First-principles data

compound; symmetry; case; functional; remark; result; experimental value
Al₃Co₄Ge; P4/mmm, no. 123; -3% equibiaxial strain in (001); DFT-PBEsol; -; lowest optical phonon at the zone centre (negative if imaginary) 110.1 cm⁻¹; -
HgMgO₂; Pmmn, no. 59; -; PET-OMAD-S (machine-learned potential); -; volume 12.1 Å³ per atom; -
MgBaTe₂; Cm, no. 8; -; DFT-PBEsol; -; static permittivity 15.8; -
cubic CdS; F-43m, no. 216; -; DFT-r2SCAN; without LO-TO splitting; top optical phonon 228 cm⁻¹; CdS (F-43m): highest zone-centre phonon 246 cm⁻¹ (film, 4.1 nm, 100 K, in situ resonant Raman)
CrCo2Al; I4/mmm; -; DFT-r2SCAN; -; volume 11.4 Å³ per atom; -
MoSiN₂; P3m1, no. 156; -; RPA@r2SCAN; -; energy of formation -0.62 eV per atom; -
SiGeO4; P21212; -; PET-OMat-S (machine-learned potential); -; "mean lattice thermal conductivity at 300 K 21.18 W/(m K); mean lattice thermal conductivity at 300 K with a single isotope of each element 21.85 W/(m K)"; -
TeSe2; C2; -1.6% uniaxial strain along [010]; HSE06+D3; -; lowest optical phonon at the zone centre (negative if imaginary) 97.30 cm⁻¹; -
Li₂KSb; Fm-3m, no. 225; -; HSE12; -; lowest optical phonon at the zone centre (negative if imaginary) 125.2 cm⁻¹; -
AlGa₃In₂P₆; P3m1, no. 156; -; PET-MAD-S 1.6 (machine-learned potential); -; "elastic constant C44 33.67 GPa; Poisson's ratio (Hill average) 0.265; Vickers hardness (empirical estimate) 6.211 GPa; longitudinal speed of sound in a polycrystal 5.614 km/s; transverse speed of sound in a polycrystal 3.173 km/s; elastic Debye temperature 374.6 K"; -
CsLiCl2; P4/nmm; -; DFT-PBEsol; without LO-TO splitting; top optical phonon 385 cm⁻¹; -
MgCuRhSc; F-43m, no. 216; -; LDA (VWN); -; "density of states within about 0.2 eV of the Fermi level 0.645 states/eV per atom; mean Fermi velocity 4.912 10⁵ m/s"; -
Ti3Te2; I4/mmm; on the lattice of Hf3Te2; HSE06+D3(BJ); -; calculated band gap 0.00 eV; -
ZnZrMg; P4/nmm, no. 129; -; DFT (LDA); -; volume 18.7 Å³ per atom; -
ZrTiAs; I4/mmm; -; AM05; -; volume 17.2 Å³ per atom; -
Sn3SSeTe; Cm; -; PBE0-1/3; -; volume 29.1 Å³ per atom; -
CaSrBaB₂O₆; Cm, no. 8; -; DFT-PBEsol; -; "shear modulus (Hill average) 39.08 GPa; Young's modulus (Hill average) 102.5 GPa; highest zone-centre vibration of the computed cell 1240 cm⁻¹; energy of mixing from Ba2CaB2O6 and Sr2CaB2O6 in the C2/m structure 8.515 meV/atom; Poisson's ratio (Hill average) 0.311; longitudinal speed of sound in a polycrystal 5.662 km/s"; -
ZnAu₂Pd₂; I4/mmm, no. 139; -; BEEF-vdW; -; energy of formation -0.30 eV per atom; -
Pt₂PbSrBa₂O₆; Cm, no. 8; +1.6% equibiaxial strain in (010); DFT-r2SCAN; -; volume 17.1 Å³ per atom; -
L10 CuAu; P4/mmm, no. 123; -; DFT-r2SCAN; -; "density of states within about 0.2 eV of the Fermi level 0.289 states/eV per atom; mean Fermi velocity 9.869 10⁵ m/s"; -
Ga5AlPAs5; P3m1; -; PET-OMat-S (machine-learned potential); -; "elastic constant C44 33.73 GPa; Poisson's ratio (Hill average) 0.237; Vickers hardness (empirical estimate) 6.030 GPa; longitudinal speed of sound in a polycrystal 4.995 km/s; transverse speed of sound in a polycrystal 2.931 km/s; elastic Debye temperature 338.9 K"; -
AuSr₂As; Fm-3m, no. 225; -; DFT-PBEsol; -; "lowest optical phonon at the zone centre (negative if imaginary) 62.70 cm⁻¹; mean lattice thermal conductivity at 300 K 1.224 W/(m K); mean lattice thermal conductivity at 300 K with a single isotope of each element 1.225 W/(m K)"; -
PdTa₄; Fmmm, no. 69; -; DFT (LDA); -; density of states within about 0.2 eV of the Fermi level 1.047 states/eV per atom; -
ZrKPO₅; C2/c, no. 15; -; DFT-PBEsol; -; mean electron mass 1.34 electron masses; -
ZnCd₂SeTe₂; I-4m2, no. 119; +2.4% [001]/[100] shear strain; DFT-r2SCAN; -; "energy relative to the unstrained cell 1.326 meV/atom; shear stress 0.575 GPa"; -
Sc₂SiTe; R-3m, no. 166; -1% equibiaxial strain in (10-10); DFT-HSE06; -; "density of states within about 0.2 eV of the Fermi level 0.119 states/eV per atom; energy relative to the unstrained cell 2.010 meV/atom; mean in-plane stress, positive in tension -1.407 GPa"; -
Mo₂Ti₂S₅Te₃; P3m1, no. 156; -; r2SCAN+D3(BJ)-ATM; -; energy of formation -0.92 eV per atom; -
AuNiSr₂P₂; P-6m2, no. 187; -; PBEsol+SOC; -; density of states within about 0.2 eV of the Fermi level 0.420 states/eV per atom; -
AuLiNi₆Pt₄; I4/mmm, no. 139; -; DFT-r2SCAN; "doubtful; without LO-TO splitting"; top optical phonon 390 cm⁻¹; -
SnRb₂H₆; Fm-3m, no. 225; -; PET-OMat-S (machine-learned potential); -; "longitudinal speed of sound in a polycrystal 2.559 km/s; transverse speed of sound in a polycrystal 1.425 km/s; elastic Debye temperature 179.5 K"; -
Sr₂RbCsAs₂; P4mm, no. 99; -; DFT-r2SCAN; -; volume 40.7 Å³ per atom; -
Cu₄Zn₄As₃P; I4mm, no. 107; -; DFT-PBEsol; -; density of states within about 0.4 eV of the Fermi level 0.249 states/eV per atom; -